[rVV10] C14H14N4S6 (P-1, No. 2): volume per atom = 11.5 Å³ per atom
[GGA-PBEsol] Cd3Hg2Se5 (cadmium mercury selenide) (R3m, No. 160): volume per atom = 28.6 Å³ per atom
[HSE] HgMg2S3 (mercury magnesium sulfide) (P3m1, No. 156): volume per atom = 23.8 Å³ per atom
[rVV10] Si2H7NS (Cc, No. 9), -0.75% equibiaxial strain in (001) (remark: doubtful: the cells may differ in a second way, such as a distortion that only some of them made, so their differences needn't come from the stated change): volume per atom = 12.0 Å³ per atom
[SevenNet-0 (machine-learned potential)] RuCu2O2F4 (C2/m): volume per atom = 14.1 Å³ per atom
[GGA-PBEsol] WTi2O6 (tungsten titanium oxide) (C2, No. 5): volume per atom = 20.8 Å³ per atom
[HSE06+D3(BJ)] C10H12O8 (P-1, No. 2) (remark: doubtful: the cell isn't fully relaxed): volume per atom = 9.8 Å³ per atom; vs measured: volume 9.75 Å³/atom (110 K, diffraction)
[AM05] ZnCd2Se2Te (I-4m2, No. 119): volume per atom = 28.0 Å³ per atom
[DFT-LDA] molybdenum trioxide (Cmcm, No. 63), -1.6% equibiaxial strain in (100): volume per atom = 11.5 Å³ per atom; vs measured: unstrained MoO3 (Pnma): volume 12.69 Å³/atom (diffraction)
[GFN1-xTB (tight binding)] Ge5SiC4 (Imm2, No. 44), external pressure of 9 GPa: volume per atom = 13.6 Å³ per atom
[r²SCAN+rVV10] Ce2HfO6 (cerium hafnium oxide) (P-3m1, No. 164): volume per atom = 12.4 Å³ per atom
[MACE-MPA-0 (machine-learned potential)] Al4BAs3Sb2 (Cm): volume per atom = 23.4 Å³ per atom
[GGA-PBEsol] Mn5Fe2Co3 intermetallic (P4/mmm, No. 123), +2% equibiaxial strain in (100): volume per atom = 11.1 Å³ per atom
[EAM (force field)] WCo (Pm-3m) (remark: not the ground state): volume per atom = 13.8 Å³ per atom
[PET-MAD-S 1.6 (machine-learned potential)] Ti4Mo3 intermetallic (Cm, No. 8), external pressure of 10 GPa: volume per atom = 15.4 Å³ per atom
[HSE] Al4GaP4As (I-4, No. 82): volume per atom = 20.9 Å³ per atom
[SCAN+rVV10] Rb2PbHfSe4 (rubidium lead hafnium selenide) (P2/m, No. 10): volume per atom = 29.9 Å³ per atom
[SevenNet-l3i5 (machine-learned potential)] SrAg2Te2 (strontium silver telluride) (C2/c, No. 15): volume per atom = 31.5 Å³ per atom
[r²SCAN] rock-salt gallium arsenide (Fm-3m, No. 225): volume per atom = 18.9 Å³ per atom; vs measured: GaAs (F-43m): volume 22.59 Å³/atom (diffraction)
[r²SCAN] In2PSb (P-4m2, No. 115): volume per atom = 24.3 Å³ per atom
[r²SCAN] MgCo2BiO6 (magnesium cobalt bismuth oxide) (R3, No. 146), -2% equibiaxial strain in (0001): volume per atom = 9.9 Å³ per atom
[HSE] PdH2 (Fm-3m): volume per atom = 7.2 Å³ per atom
[GGA-PBEsol] MgNi4Ga3 intermetallic (R-3m, No. 166), external pressure of 8 GPa: volume per atom = 11.6 Å³ per atom
[GGA-PBEsol] Ca3CoO6 (calcium cobalt oxide) (Fm-3m, No. 225): volume per atom = 12.2 Å³ per atom